At the PBEsol level, the (100) facet of magnesium metatitanate (#2) (10.0 Å thick) shows an ionization potential of 5.62 eV.
According to PBEsol, CaCuW₂O₈ (#2) has a maximum atom-resolved spin moment of 0.597 μ_B.
At the PBEsol level, Rb substituting for Cs in Cs2ZrBr5I (I4mm) (1 in 8) shows a substitutional energy of 0.27 eV.
At the r2SCAN level, the (010) facet of Hf₅Zn (#65) (6.5 Å thick) shows a surface energy per unit area of 2.18 J m⁻².
At the HSE06 level, V_P⁰ (site 1 of 2) in barium cadmium pyrophosphate (#2) (44 atoms per supercell, pure elements as reference) shows a formation energy of 11.18 eV.
According to PBEsol, the (001) surface of Ni3In4 (C2/m) (4.9 Å film) has a workfunction of 4.27 eV.
According to HSE06, Cu_Ru⁰ (site 2 of 2) in Ru₂Ni₃CuAl₆ (#99) (48-atom host supercell) has a density of states within about 0.4 eV of the Fermi energy of 0.237 states/eV per atom.
According to SevenNet-l3i5 (machine-learned potential), rubidium manganese bromide (#194) (remark: not the ground state) has a volume of 33.2 Å3/atom. In the lab, RbMnBr3 (P63/mmc) shows a volume of 31.55 Å³/atom (diffraction).
According to HSEsol+SOC, the (10-10) surface of Mg6In2Ga (P-62m) (20.8 Å film) has a calculated bandgap of 0.00 eV.
According to HSE06, the (112̄0) facet of tantalum digermanide (#180) (4.1 Å thick) (remark: doubtful) has a density of states within about 0.2 eV of the Fermi energy of 0.381 states/eV per atom.
According to mTASK, the (101) facet of TlAlPo₂ (#140) (10.7 Å thick) has an ionization potential of 4.69 eV.
According to PBEsol, ScSiGeTaO₈ (#119) has a single-crystal elastic constant C44 of 97.06 GPa, a highest zone-center phonon frequency of the computed cell of 1005 cm⁻¹, a ΔE_mix vs. I4̄m2 ScSi₂TaO₈ and I4̄m2 ScGe₂TaO₈ of 7.543 meV per atom, a ν_H of 0.308, a longitudinal wave velocity of the polycrystalline aggregate of 7.754 km/s and an aggregate shear-wave velocity V_S of 4.087 km/s.
At the HSE06+D3 level, a 2D slab of ordered In₀.₅Ga₀.₅S₀.₇₅Se₀.₂₅ (#8) (thickness of 2 layers) shows a calculated minimum direct band gap of 2.442 eV.
At the PBEsol+D3(BJ) level, In_Ag⁰ in Au₃Ag₂In (#187) (24 atoms per supercell, pure elements as reference) (remark: doubtful: it includes the strain energy of another functional's geometry) shows a formation energy of -0.51 eV.
According to HSEsol, a 2D slab of rhombohedral tungsten disulphide (thickness of 2 layers) (remark: doubtful) has an ionization potential of 5.75 eV. In experiments on WS2 (R3m), the ionisation energy is 5.74 eV (film, 1 layer).
At the SevenNet-l3i5 (machine-learned potential) level, CaMg2Cu2 (C2/m) shows a Hill shear modulus of 16.84 GPa, a Hill Young's modulus E_H of 44.54 GPa, a ν_H of 0.323, a longitudinal wave velocity of the polycrystalline aggregate of 4.412 km/s, an aggregate shear-wave velocity V_S of 2.256 km/s and a Debye temperature from elastic wave velocities of 269.9 K.